Calculated properties

Within MACE-MPA-0 (machine-learned potential), AlNb5 [Cmmm] (at 7.5 GPa) is found to have a cell volume per atom of 17 A^3/atom.

Measurements on unstrained NbSe2 (R3m) find a volume of 21.62 Å³/atom (diffraction). Within HSE06+D3(BJ), 3R-NbSe2 [R3m] (-1.5% uniaxial strain along [11-20]) is found to have a cell volume per atom of 20 A^3/atom.